Simulation summary

compound  space group  case  experiment  theory  remark  maximum zone-center phonon frequency (no LO-TO splitting) [cm⁻¹]
ScAgNiGa  #216  -  -  PET-OMat-S (machine-learned potential)  without LO-TO splitting  232
CdAl$_{7}$  #225  -  -  MACE-MPA-0 (machine-learned potential)  without LO-TO splitting  273
NaH$_{2}$I  #11  -  -  rev-vdW-DF2  without LO-TO splitting  4308
ordered GaSe$_{0.5}$S$_{0.5}$  #187  -  GaSe0.5S0.5 (alloy, layered hexagonal, P63/mmc): highest zone-centre phonon = 340 cm⁻¹ (Raman spectroscopy)  rev-vdW-DF2  without LO-TO splitting  335
Cs$_{2}$PdO$_{2}$  #71  -  -  MACE-MPA-0 (machine-learned potential)  without LO-TO splitting  394
C$_{6}$H$_{4}$N$_{2}$Se  #14  P = 6 GPa  -  HSE06+D3(BJ)  without LO-TO splitting  3287
CuNi$_{3}$Au$_{3}$In$_{3}$  #156  -  -  SevenNet-l3i5 (machine-learned potential)  without LO-TO splitting  203
KGaC$_{2}$O$_{6}$  #148  -  -  MACE-MPA-0+D3(BJ) (machine-learned potential)  without LO-TO splitting  1370